Simulation summary

## SnSiS2Se2, ultrathin sheet
HSE06@PBE results
calculated band gap: 0.88 eV

## AlInCdO4 (space group R3m), +2.25% [11-20]/[0001] shear strain
mBJ results
calculated band gap: 2.56 eV

## Ga4SbP3As2 (space group Cm), under biaxial strain of +2% in the (001) plane
PBEsol results
energy relative to the unstrained cell: 4.040 meV/atom
mean in-plane stress, positive in tension: 1.450 GPa

## GaSbPAs (space group R3m)
SCAN results
calculated smallest direct gap: 0.719 eV

## hcp Pd (space group P63/mmc)
PBEsol results
volume: 14.7 Å³/atom
measured: Pd (Fm-3m): volume = 14.71 Å³/atom (diffraction)

## GaSe, ultrathin sheet
r²SCAN results
lattice constant a: 3.768 Å
mean distance to the nearest neighbour: 2.452 Å
height between the outermost atoms: 4.754 Å
shortest distance from Se to its first shell of neighbours: 2.464 Å
longest distance from Se to its first shell of neighbours: 2.464 Å

## SnGa2Ti2Ge (space group P4mm), uniaxially strained by +1% along [110], zero transverse strain
LDA results
density of states within about 0.2 eV of the Fermi level: 0.670 states/eV per atom

## YAg3Br6 (space group Fm-3m)
HSE06@PBE results
calculated band gap: 1.62 eV

## ordered GaTe0.5Se0.5 (space group P-3m1), under biaxial strain of +1.2% in the (0001) plane
PBEsol+D3(BJ) results
energy relative to the unstrained cell: 2.713 meV/atom
mean in-plane stress, positive in tension: 1.111 GPa

## Y4As2Te3 (space group P-6m2)
PBEsol results
formation energy: -0.97 eV/atom

## zincblende Sn0.5Ge0.5, at 4.5 GPa
PBE results
volume: 27.6 Å³/atom

## WTi2 (space group I4/mmm), -1.5% biaxial strain in the (001) plane
PBEsol results
lattice constant a: 3.143 Å
lattice constant c: 9.612 Å
density: 9.776 g/cm³
mean distance to the nearest neighbour: 2.675 Å
shortest distance from W to its first shell of neighbours: 2.675 Å
longest distance from W to its first shell of neighbours: 2.675 Å

## willemite-II Si3N4 (space group I-43d), -2.4% biaxial strain in the (111) plane
PBEsol results
electron effective mass: 0.61 m_e
measured: Si3N4 (amorphous): electron mass = 0.5 m_e (film, approximate value)

## lonsdaleite Ge, under biaxial strain of -1.6% in the (10-10) plane
MACE-MPA-0+D3(BJ) (machine-learned potential) results
remark: without LO-TO splitting
highest zone-center phonon: 296 cm-1
measured: unstrained Ge (4-layer polytype, P63/mmc): highest zone-centre phonon = 299 cm⁻¹ (powder, Raman)

## Zr3Se2S4 (space group P-1), +1% biaxial strain in the (001) plane
CHGNet 0.3.0+D3(BJ) (machine-learned potential) results
energy relative to the unstrained cell: 1.169 meV/atom
mean in-plane stress, positive in tension: 0.856 GPa

## ZrTiSi2 (space group Pmmm)
PET-OMat-S (machine-learned potential) results
shear modulus (Hill average): 34.19 GPa
Young's modulus (Hill average): 93.30 GPa
Poisson's ratio (Hill average): 0.364
longitudinal speed of sound in a polycrystal: 5.709 km/s
transverse speed of sound in a polycrystal: 2.637 km/s
elastic Debye temperature: 347.5 K

## SnSeS (space group P1), +1% biaxial strain in the (001) plane
LDA results
hole mass (harmonic mean over directions): 0.518 m_e
energy relative to the unstrained cell: 1.842 meV/atom
mean in-plane stress, positive in tension: 1.256 GPa

## cubic AlLaO3, under biaxial strain of +1% in the (001) plane
revPBE+D3(BJ) results
calculated smallest direct gap: 3.403 eV
measured: unstrained AlLaO3 (R-3c): band gap = 5.6 eV (single crystal, optical measurement)

## Al3YO6 (space group R3)
PBEsol results
calculated smallest direct gap: 5.188 eV

## hcp Co (space group P63/mmc)
WC results
magnetic moment: 1.55 μB/atom
measured: saturation moment per atom = 1.72 μB (single crystal, Magnetization curves down to 2.4 K)

## Ta2LiNaO4 (space group P-3m1), under biaxial strain of +1.6% in the (0001) plane
HSE06@PBE results
calculated band gap: 1.98 eV

## klockmannite CuSe (space group P63/mmc), at 3 GPa
PET-OMAD-S (machine-learned potential) results
volume: 18.7 Å³/atom
measured: CuSe (P63/mmc) at ambient pressure: volume = 19.31 Å³/atom (diffraction)

## Al
r2SCAN+D4 results
elastic constant C44: 53.57 GPa
Poisson's ratio (Hill average): 0.284
longitudinal speed of sound in a polycrystal: 7.506 km/s
transverse speed of sound in a polycrystal: 4.120 km/s
elastic Debye temperature: 546.3 K
measured: C44 = 28 GPa (fcc, single crystal, 298 K), Poisson's ratio = 0.33 (>99.5% pure), longitudinal speed of sound = 6.32 km/s (at 5 MHz), transverse speed of sound = 3.146 km/s (fcc, resonant ultrasound spectroscopy), Debye temperature = 428 K (low-temperature value)

## rocksalt TaC (space group Fm-3m), biaxially strained by +2.25% in the (110) plane, cell otherwise fixed
PBE results
density of states within about 0.2 eV of the Fermi level: 0.321 states/eV per atom
mean Fermi velocity: 9.347 10⁵ m/s